{"formula": "TiMo2VS8", "sg": "P3m1", "case": "Se substituting for S (site 2 of 8), 1 in 24", "xc": "r2SCAN+D3(BJ)", "density of states within about 0.4 eV of the Fermi energy [states/eV per atom]": 0.193, "spin polarization around the Fermi energy [%]": -20.77, "net spin magnetization integrated over the cell [Bohr magnetons]": 2.898, "maximum atom-resolved spin moment [Bohr magnetons]": 0.988}
{"formula": "Ca2MnO4", "sg": "Pbam", "case": "(010) surface, 9.2 Å film", "xc": "HSE06", "theoretical electronic band gap [eV]": 2.88}
{"formula": "AlCuIrNb(110) surface", "sg": "F-43m, cubic", "case": "6.5 Å thick film", "xc": "LDA", "remark": "doubtful: it includes the strain energy of another functional's geometry", "surface formation energy [J/m²]": 2.47}
{"formula": "Sc16Se15N", "sg": "Im-3m, cubic", "xc": "PBEsol", "density of states within about 0.4 eV of the Fermi energy [states/eV per atom]": 0.582}
{"formula": "Pd2Y2Si", "sg": "C2/m, monoclinic", "xc": "r²SCAN", "volume [A^3/atom]": 20.1}
{"formula": "CoCdO2", "sg": "P4/mmm, tetragonal", "xc": "WC", "net spin moment [μB per atom]": 0.75}
{"formula": "SnY2CaN", "sg": "P4/mmm, tetragonal", "xc": "r²SCAN", "unit-cell parameter a [Å]": 4.792, "lattice parameter c [Å]": 4.841}
{"formula": "Al2B4PAs5", "sg": "Cm", "case": "Sb substituting for As (site 3 of 5), 1 in 15", "xc": "vdW-DF2", "substitutional energy [eV]": 0.83}
{"formula": "PtSnV2S7Te", "sg": "Cm, monoclinic", "xc": "SevenNet-0 (machine-learned potential)", "incompressibility [GPa]": 37}
{"formula": "YNiZn3", "sg": "P21/m", "case": "(100) surface, 12.1 Å film", "xc": "r2SCAN-L", "work function φ [eV]": 3.40}
{"formula": "SnAg3La4", "sg": "I4/mmm, tetragonal", "xc": "r²SCAN", "theoretical electronic band gap [eV]": 0.00}
{"formula": "In3Ti(100) surface", "sg": "I4/mmm, tetragonal", "case": "6.2 Å thick film", "xc": "LDA", "work function φ [eV]": 4.43}
{"formula": "sodium diselenide", "sg": "P63/mmc, hexagonal", "xc": "LDA", "arithmetic mean of the Voigt and Reuss shear moduli [GPa]": 11.68, "Hill-averaged Young's modulus [GPa]": 31.02, "elastic stiffness coefficient c11 [GPa]": 45.38, "elastic stiffness coefficient c12 [GPa]": 30.98, "elastic stiffness coefficient c13 [GPa]": 14.46, "elastic stiffness coefficient c33 [GPa]": 60.43}
{"formula": "NiPd6Co2(100) surface", "sg": "Fmmm, orthorhombic", "case": "3.8 Å thick film", "xc": "EAM (force field)", "surface formation energy [J/m²]": 1.75}
{"formula": "CuNiLaSi2", "sg": "I-4m2, tetragonal", "xc": "HSE06", "density of states within about 0.2 eV of the Fermi energy [states/eV per atom]": 0.325}
{"formula": "TaYN2O", "sg": "Pmc21, orthorhombic", "xc": "PBEsol", "frequency of the lowest Γ-point optical mode (negative values denote imaginary frequencies) [cm⁻¹]": 83.05}
{"formula": "BaZnAl3", "case": "(100) film, about 13 Å thick", "xc": "HISS", "remark": "doubtful", "density of states within about 0.2 eV of the Fermi energy [states/eV per atom]": 0.375}
{"formula": "InMgLi2(110) surface", "sg": "Fm-3m, cubic", "case": "14.1 Å thick film", "xc": "PBEsol", "surface formation energy [J/m²]": 0.75}
{"formula": "HgPd5As", "sg": "P4/mmm, tetragonal", "case": "neutral B at an interstitial site (B_i), simulation box of 28 atoms", "xc": "optB88-vdW", "density of states within about 0.4 eV of the Fermi energy [states/eV per atom]": 0.287}
{"formula": "Al4GaInP6", "sg": "P1, triclinic", "xc": "r²SCAN", "longitudinal wave speed cL in a polycrystal [km s⁻¹]": 6.987, "transverse sound velocity vt of the polycrystalline aggregate [km s⁻¹]": 3.982, "Debye temperature from elastic constants [K]": 475.9}
{"formula": "monoclinic strontium orthosilicate", "case": "Sr-site Ag (AgSr) (8-fold site), 1 out of 8", "xc": "HSE06", "theoretical largest spacing between adjacent energy levels near the Fermi level [eV]": 3.776, "theoretical energy separation between the highest filled and lowest empty states [eV]": 1.771, "net spin magnetization integrated over the cell [Bohr magnetons]": 1, "maximum atom-resolved spin moment [Bohr magnetons]": 0.462}
{"formula": "Ni6PdAgLa4As8", "sg": "I-42m, tetragonal", "xc": "r²SCAN", "heat of formation [eV atom⁻¹]": -0.92}
{"formula": "Cu2GeS3", "sg": "Imm2", "case": "As substituting for Ge, 1 in 5", "xc": "PBEsol", "density of states within about 0.4 eV of the Fermi energy [states/eV per atom]": 0.274}
{"formula": "TaMo2VS8", "sg": "P3m1, trigonal", "case": "neutral S monovacancy (v_S) (site 6 of 8), simulation box of 36 atoms", "xc": "r²SCAN", "remark": "doubtful", "spin polarization around the Fermi energy [%]": -28.90, "net spin magnetization integrated over the cell [Bohr magnetons]": 5.035}
{"formula": "CmCl3(10-10) surface", "sg": "P63/m, hexagonal", "case": "12.7 Å thick film", "xc": "HSE12", "net spin moment [μB per atom]": 1.75}
{"formula": "Pt7Cr", "sg": "Fm-3m, cubic", "xc": "PBEsol", "incompressibility [GPa]": 269}
{"formula": "RuZr5", "sg": "C2/m, monoclinic", "xc": "PET-OMat-S (machine-learned potential)", "remark": "without LO-TO splitting", "highest phonon wavenumber at q = 0 (without LO–TO splitting) [cm⁻¹]": 199}
{"formula": "SnAg2Au(100) surface", "sg": "I-4m2, tetragonal", "case": "4.3 Å thick film", "xc": "r2SCAN+rVV10", "work function φ [eV]": 4.30}
{"formula": "ZnCdMg2O4", "sg": "I-42m, tetragonal", "xc": "LAK", "theoretical largest spacing between adjacent energy levels near the Fermi level [eV]": 2.089, "theoretical energy separation between the highest filled and lowest empty states [eV]": 2.089}
{"formula": "cobalt monogermanide", "sg": "Pnma, orthorhombic", "expt.": "CoGe (P213): band gap 0 eV (metallic, no gap)", "xc": "HISS", "theoretical electronic band gap [eV]": 0.00}
{"formula": "lanthanum diselenide", "sg": "C2/m, monoclinic", "case": "Se-site I (ISe) (4-fold site), 1 out of 20", "expt.": "LaSe2 (P21/c): band gap 1.06 eV (film, optical transmission)", "xc": "HSE06", "theoretical largest spacing between adjacent energy levels near the Fermi level [eV]": 0.966, "theoretical energy separation between the highest filled and lowest empty states [eV]": 0.000}
{"formula": "Ni3PdPt2", "sg": "P3m1, trigonal", "xc": "EAM (force field)", "incompressibility [GPa]": 179}